Computed values

DFT-LDA predicts that UO2 (space group Fm-3m, no. 225) has a polycrystalline shear modulus G of 104 GPa, an isotropic Young's modulus of 273 GPa, an isotropic transverse contraction ratio of 0.308, an elastic modulus C11 of 418 GPa, an elastic modulus C12 of 146 GPa and an elastic modulus C13 of 146 GPa. Experiment gives it a shear modulus of 87 GPa (ceramic, 298 K), a Young's modulus of 230 GPa (cubic, polycrystal, 293 K), a Poisson's ratio of 0.319 (cubic, 293 K, polycrystal average from single-crystal data), a C11 of 396 GPa (fluorite, single crystal) and a C12 of 121 GPa (fluorite, single crystal).
DFT (PBEsol) predicts that K3CdB5O10 (space group P21/c) (remark: it relaxed far from the starting structure) has a formation enthalpy of -2.29 eV atom⁻¹.
B3LYP gives phenacite-type MoLi2O4 an electronic dielectric constant of 2.67.
MS2 gives CeB4 (space group P4/mbm, no. 127) a volume per atom of 10.4 Å3/atom. Experimentally, it has a volume of 10.64 Å³/atom (diffraction).
r2SCAN+rVV10 predicts that Ba4NaSb3O12 (space group Im-3m, no. 229) has a unit-cell parameter a of 8.267 Å. When it is measured, a = 8.221 Å (cubic).
BLYP predicts that GaCr2C (space group P63/mmc, no. 194) has an elastic modulus C33 of 258 GPa, an elastic modulus C44 of 94.8 GPa and an elastic modulus C66 of 90.8 GPa.
r2SCAN meta-GGA gives NiCO3 (space group R-3c, no. 167) a calculated smallest direct band-gap energy E_g,dir of 3.10 eV.
MS2 predicts that ErCl3 (space group C2/m, no. 12) has a formation enthalpy of -2.41 eV atom⁻¹. Experiment gives it a formation enthalpy of -959.5 kJ/mol, or -2.486 eV/atom.
revPBE+D3 gives cubic CsSnCl3 (space group Pm-3m) a unit-cell parameter a of 5.597 Å. As measured, CsSnCl3 (Pm-3m) has a = 5.589 Å (powder XRD).
B3LYP gives phenakite (Be2SiO4) (remark: of the electrons alone, at long wavelengths) a n of 1.64 and an optical anisotropy Δn of 0.0156. When it is measured, the refractive index is 1.654 (phenacite, at 589 nm, single listed index) and the size of the birefringence is 0.016 (phenakite, single crystal, at 589 nm).
B3LYP gives Ga2BaGe2O8 (space group P21/c, no. 14) an electronic dielectric constant of 2.74.
B3LYP gives Cs5P5Se12 (space group P-4, no. 81) a calculated smallest direct band-gap energy E_g,dir of 2.84 eV. Measurements on it find an optical gap of 2.17 eV (approximate, absorption edge).
DFT (PBEsol) predicts that olivine-type Al2BeO4 has a unit-cell parameter a of 9.422 Å, a b lattice parameter of 5.486 Å and a lattice constant c of 4.433 Å. Measurements on Al2BeO4 (Pnma) find a = 9.404, b = 5.476, c = 4.427 Å (diffraction, on the paper's own axes).
r2SCANh predicts that AlB2-type TaB2 (space group P6/mmm) has a formation enthalpy of -0.70 eV atom⁻¹. Experimentally, it has a formation enthalpy of -209.2 kJ/mol (hexagonal, 298 K).
B3LYP predicts that InYBa2Se5 (space group Cmc21, no. 36) (geometry: r2SCAN-rVV10) has a calculated smallest direct band-gap energy E_g,dir of 2.34 eV. In experiments on InYBa2Se5 (Cmc21), the band gap is 2.31 eV (powder, diffuse reflectance).
r2SCANh predicts that Pb5Ge3O11 (space group P3, no. 143) has a calculated smallest direct band-gap energy E_g,dir of 3.57 eV. Experiment gives it a band gap of 3.2 eV (single crystal, approximate).